Computed values

Within PET-MAD-S 1.6 (machine-learned potential), SrAu2 [Fd-3m] (remark: without LO-TO splitting) is found to have a highest optical phonon frequency at Γ of 142 1/cm.

Ti3Ir2NiAl3 [P-62m] (+3% biaxial strain in the (0001) plane) was studied in r²SCAN+rVV10, where its near-Fermi-level density of states (DOS, window half-width ≈ 0.2 eV) equals 0.367 states/eV per atom, its energy difference ΔE with respect to the unstrained lattice equals 27.49 meV/atom and its mean biaxial stress (tension positive) equals 9.563 GPa.

Mg2ZrN2 [P-3m1] was studied in SG4, where its calculated band-gap energy equals 0.00 eV.

Within DFT (PBEsol), CsLuScF7 [Amm2] is found to have a static dielectric constant ε_0 of 9.4.

Mg3Co2Cu [Cmmm] was studied in hybrid DFT (HSE06), where its minimum optical phonon frequency ω_min at the Γ point (imaginary modes negative) equals 93.39 1/cm.

Within HSE12, Sn6GeSi3 [R3m] is found to have a V/N of 28.8 A^3/atom.

full-Heusler MnCo2Al was studied in vdW-DF-C09, where its formation energy equals -0.35 eV atom⁻¹. Experiment gives MnCo2Al (alloy, Pm-3m) a formation enthalpy of -110.4 kJ/mol (298 K, high-temperature direct synthesis calorimetry).

3R-NbS2 was studied in rVV10, where its V/N equals 20.0 A^3/atom.

GeSi3 [P-4m2] ([100] axis strained uniaxially by +0.8%) was studied in DFT (r2SCAN), where its V/N equals 20.8 A^3/atom.

Within MACE-MPA-0 (machine-learned potential), V2MoPd [P4/nmm] is found to have a V/N of 14.6 A^3/atom.

Within DFT (LDA), LaPd5P [P4/mmm] is found to have a V/N of 16.3 A^3/atom.

Within DFT (r2SCAN), Ti2SSe2Te [P3m1] is found to have a near-Fermi-level density of states (DOS, window half-width ≈ 0.2 eV) of 0.313 states/eV per atom.